Calculated properties

At the DFT (r2SCAN) level, HfNb$_2$V$_3$N$_6$ (P312, #149) (remark: doubtful) shows a magnetic moment of 0.08 μB per atom.
According to r2SCAN+rVV10, TaCoCu$_4$ (F$\bar{4}$3m, #216) (lattice fixed to that of TaIrCu$_4$) has a spin polarisation of the electronic states near the Fermi level of 1.20 % and a maximum atom-resolved spin moment of 1.650 Bohr magnetons.
At the hybrid DFT (HSE06) level, Ta3Ga2B2 (Immm) (remark: doubtful: the cell and its end members may not have kept one structure) shows a formation energy referenced to the Immm phases of Ta$_3$B$_4$ and Ta$_3$Ga$_4$ of 225.4 meV atom⁻¹.
According to MACE-MPA-0 (machine-learned potential), ZrAu2 (I4/mmm) has a formation energy per atom of -0.58 eV per atom.
At the DFT (r2SCAN) level, SrCu2O4 (Pmna) shows a minimum optical phonon frequency ω$_{min}$ at the Γ point (imaginary modes negative) of 67.38 cm^-1, an isotropic average of the lattice thermal conductivity tensor at room temperature of 9.961 W/(m K) and an isotropic average of the lattice thermal conductivity tensor at room temperature in the absence of isotopic disorder of 10.03 W/(m K).
According to hybrid DFT (HSE06), RuPt3 (Pm-3m) has a minimum optical phonon frequency ω$_{min}$ at the Γ point (imaginary modes negative) of 128.4 cm^-1.
According to LAK, ZrHf2Mo (P4/mmm) (on the lattice of ZrTi2Mo) has a near-Fermi-level density of states (DOS, window half-width ≈ 0.2 eV) of 1.313 states/eV per atom and an average Fermi velocity of 3.920 10⁵ m/s.
According to DFT (PBEsol), ScAl4Sb4P (I-4) has a directionally averaged hole effective mass (harmonic mean) of 0.889 m₀, a G$_{VRH}$ of 17.14 GPa, an E$_{VRH}$ of 46.62 GPa, an elastic stiffness coefficient c$_{11}$ of 71.00 GPa, an elastic stiffness coefficient c$_{12}$ of 44.37 GPa and an elastic stiffness coefficient c$_{13}$ of 47.75 GPa.
According to HSE12s, CaSrSi (F$\bar{4}$3m, #216) has an electron band mass of 0.47 m₀.
According to OFR2, Ta$_2$WVC$_4$ (Cmmm, #65) (remark: doubtful: it includes the strain energy of another functional's geometry) has a formation energy per atom of -0.44 eV per atom.
At the HISS+SOC level, CuAg$_3$Zn$_4$ (P4/mmm, #123) shows a near-Fermi-level density of states (DOS, window half-width ≈ 0.2 eV) of 0.207 states/eV per atom.
At the MACE-MPA-0 (machine-learned potential) level, BaHgIn$_3$ (I$\bar{4}$m2, #119) shows an elastic stiffness coefficient c$_{44}$ of 17.57 GPa, a Hill-averaged Poisson ratio of 0.311, an aggregate compressional wave velocity V$_P$ of 2.600 km s⁻¹, an aggregate shear-wave velocity V$_S$ of 1.363 km s⁻¹ and a θ$_D$ from the mean sound velocity of 145.1 K.
According to DFT (r2SCAN), CaAlGaPo$_4$ (I222, #23) has a calculated E$_{gap}$ of 0.44 eV.
According to HSE06+D3(BJ), PoCl (C2/m) (+0.75% biaxial strain in the (001) plane) has a minimum optical phonon frequency ω$_{min}$ at the Γ point (imaginary modes negative) of 33.65 cm^-1.
According to hybrid DFT (HSE06), NaCaClBr2 (Cmcm) has a bulk modulus B$_0$ of 19 GPa.
At the DFT (r2SCAN) level, AuInAt4 (I-4) (on the lattice of AgInAt4) shows a mean nearest-neighbor separation of 2.863 Å and a ⟨d$_{NN}$⟩ (Au site, 4-fold coordination) of 2.887 Å.
At the HISS level, FeCo$_3$Ga$_4$ (P4/mmm, #123) (remark: doubtful) shows a magnetic moment of 0.94 μB per atom.
According to vdW-DF-cx, Sr$_2$CaIn$_3$Bi$_6$ (C2/m, #12) has a near-Fermi-level density of states (DOS, window half-width ≈ 0.4 eV) of 0.449 states/eV per atom and a formation energy referenced to the P4/mmm phases of SrInBi$_2$ and CaInBi$_2$ of 0.504 meV atom⁻¹.
According to DFT (r2SCAN), LaAlSn$_2$ (P$\bar{3}$m1, #164) has a formation energy per atom of -0.44 eV per atom.
At the MACE-MPA-0 (machine-learned potential) level, Sc2PbTiO6 (R3) shows a formation energy per atom of -3.00 eV per atom.
At the RPA@r2SCAN level, BeCdO$_2$ (P$\bar{4}$m2, #115) shows a relative energy vs. the Pmn21 polymorph of 92.05 meV atom⁻¹.
According to DFT (r2SCAN), V$_8$Rh (I4/mmm, #139) has a minimum optical phonon frequency ω$_{min}$ at the Γ point (imaginary modes negative) of 146.0 cm^-1.
According to r2SCAN+rVV10, CaZn$_4$Se$_5$ (I$\bar{4}$m2, #119) has an electron band mass of 0.16 m₀.
At the MS-PBEl level, Pt6Ge2S (P-62m) (remark: doubtful: it includes the strain energy of another functional's geometry) shows a formation energy per atom of -0.09 eV per atom.
At the r2SCAN+D3(BJ) level, BS (Fmm2) (remark: without LO-TO splitting) shows a highest optical phonon frequency at Γ of 1014 cm^-1. In the lab, BS (rhombohedral layered r-BS, R-3m) shows a highest zone-centre phonon of 1041 cm⁻¹ (powder, Raman scattering).
According to DFT (PBEsol), YCo$_2$SiAs (I4mm, #107) (lattice fixed to that of YCo$_2$SiP) has a near-Fermi-level density of states (DOS, window half-width ≈ 0.2 eV) of 0.730 states/eV per atom, a spin polarisation of the electronic states near the Fermi level of 11.50 % and a maximum atom-resolved spin moment of 0.148 Bohr magnetons.
At the DFT (r2SCAN) level, LaPtGe$_2$Al (I4mm, #107) (lattice fixed to that of LaPtGe$_2$Si) (remark: without LO-TO splitting) shows a highest optical phonon frequency at Γ of 364 cm^-1.
At the DFT (PBEsol) level, delafossite CuCoO$_2$ (R$\bar{3}$m, #166) shows a bulk modulus B$_0$ of 206 GPa.
According to mBEEF, HfGeO$_4$ (hafnium germanate) (I4$_1$/amd, #141) has a formation energy per atom of -2.85 eV per atom.
At the PBEsol+D3 level, cubic antiperovskite Li$_3$SeF shows a formation energy per atom of -2.04 eV per atom.
At the DFT (PBEsol) level, CsMgBeI5 (P1) (remark: doubtful) shows a directionally averaged hole effective mass (harmonic mean) of 1.033 m₀.
According to DFT (r2SCAN), Ta$_2$Zr$_2$Ru (I4/mmm, #139) (lattice fixed to that of Ta$_2$Nb$_2$Ru) has a near-Fermi-level density of states (DOS, window half-width ≈ 0.2 eV) of 0.915 states/eV per atom.